DFT (PBE) gives anatase titanium(IV) oxide (-1% biaxial strain in the (001) plane) a cell volume per atom of 11.6 Å³ per atom. Measurements on unstrained TiO2 (I41/amd) find a volume of 11.36 Å³/atom (diffraction).

DFT (PBEsol) gives ordered Si0.5Ge0.5 (I-4m2) (at 2 GPa) a calculated Eg of 0.00 eV. In experiments on Si0.5Ge0.5 (alloy, amorphous), the optical gap is 1.43 eV (film, hydrogenated a-Si,Ge:H, about 50 at.% Ge, magnetron sputtered, Tauc plot).

DFT (PBE) gives Cs2Zn3N2O (P6/mmm) a cell volume per atom of 31.1 Å³ per atom.

DFT-LDA predicts that GeSi2O6 (C2) (-0.8% uniaxial strain along [001]) has an average electron effective mass of 0.59 mₑ.

DFT (r2SCAN) predicts that Ti3MoN2 (Imm2) has a density of states N(E) averaged over approximately EF ± 0.2 eV of 0.668 states/eV per atom.

rev-vdW-DF2 predicts that ordered Sn0.75Ge0.25O (Cm) (at 1.5 GPa) has a maximum first-shell bond length around germanium of 1.955 angstrom and a dilatation ΔV/V of -5.274 %.

rSCAN gives beta-quartz silicon(IV) oxide a calculated Eg of 6.17 eV. As measured, SiO2 (amorphous, fused silica) has a band gap of 9.0 eV (298 K).

PBEsol+D3(BJ) gives ordered Ga0.5Al0.5N (Cm) (Cm order with 44% unlike pairs) (remark: doubtful: it includes the strain energy of another functional's geometry) a ΔE relative to the Cm ordered structure (50% unlike pairs) of 1.314 meV per atom.

DFT (PBE) gives TiZrC2 (P4/mmm) a cell volume per atom of 11.7 Å³ per atom.

SCAN predicts that sphalerite-type cadmium(II) telluride (+1% uniaxial strain along [001]) has a cell volume per atom of 34.5 Å³ per atom. Experiment gives unstrained CdTe (F-43m) a volume of 34.01 Å³/atom (diffraction).

DFT (PBE) predicts that wurtzite gallium monophosphide (-1.2% uniaxial strain along [11-20]) has a calculated Eg of 1.30 eV. Experiment gives GaP (P63mc) a band gap of 2.19 eV (nanostructure, film, 10 K, photoluminescence excitation).

GW (G0W0 from PBE) predicts that HfNiGe (F-43m) (-2% biaxial strain in the (001) plane) has a calculated Eg of 1.08 eV.